Within PET-OMat-S (machine-learned potential), Co₃Zn (#166) (remark: without LO-TO splitting) is found to have a highest-frequency Γ mode without LO–TO splitting of 275 cm-1.
Sr₂TiRuO₆ (#225) was studied in LAK, where its ΔE_f equals -2.85 eV per atom.
Ba₂TiSnO₆ (#123) was studied in r2SCAN+rVV10, where its calculated band-gap energy equals 2.21 eV.
Within r²SCAN, Ga4AlN2As3 (R3m) is found to have a DOS within ~0.2 eV of E_F of 0.059 states/eV per atom.
Within GGA-PBEsol, MgZr₂Mo (#123) is found to have a DOS within ~0.2 eV of E_F of 0.937 states/eV per atom and an average electron speed at the Fermi level of 3.318 10⁵ m/s.
Within HSE, Li₂ReBr₆ (#162) (remark: not the ground state) is found to have a calculated band-gap energy of 2.52 eV.
Within SCAN+rVV10, Nb₄Cu₃Rh (#47) is found to have a DOS within ~0.2 eV of E_F of 0.746 states/eV per atom.
trititanium aluminide (#223) was studied in PBEsol+DMFT, where its long-time d-shell moment in the paramagnet (maximum over sites) equals 0.279 μB, its instantaneous d-shell moment (maximum over sites) equals 1.678 μB and its quasiparticle mass enhancement 1/Z equals 1.295.
Experiment gives unstrained InGaO3 (P63/mmc) a volume of 11.42 Å³/atom (diffraction). InGaO₃ (#169) (-3% [0001] uniaxial strain) was studied in GGA-PBEsol, where its volume equals 15.7 A^3/atom.
Within r²SCAN, Au2CdGeS4 (Pmn21) (+0.8% biaxial strain in the (100) plane) is found to have a volume of 23.6 A^3/atom.
Cd₂CoC₁₀N₄O₈H₁₄Cl₄ (#2) was studied in r2SCAN+rVV10, where its ΔE_f equals -0.69 eV per atom.
GeSi5 (R32) was studied in GFN1-xTB (tight binding), where its bulk modulus B_0 equals 82 GPa.
Within PBEsol+DMFT, Cr₄TlGa (#129) is found to have a long-time d-shell moment in the paramagnet (maximum over sites) of 1.371 μB, an instantaneous d-shell moment (maximum over sites) of 2.567 μB and a quasiparticle mass enhancement 1/Z of 2.059.
Within HSE, MnP-type molybdenum monoarsenide (biaxially strained by +1% in the (001) plane) is found to have a DOS within ~0.2 eV of E_F of 0.362 states/eV per atom, a strain energy of 2.818 meV/atom and a mean biaxial stress (tension positive) of 2.708 GPa.
In experiments on unstrained SnO2 (tetragonal, P42/mnm), the band gap is 3.6 eV. Within HSE06@PBE, tin dioxide (#227) (+3% shear, axes [110] and [001]) is found to have a calculated minimum vertical band gap of 3.557 eV.
SnSi7C3Ge5 (R3m) was studied in r²SCAN, where its calculated band-gap energy equals 0.00 eV.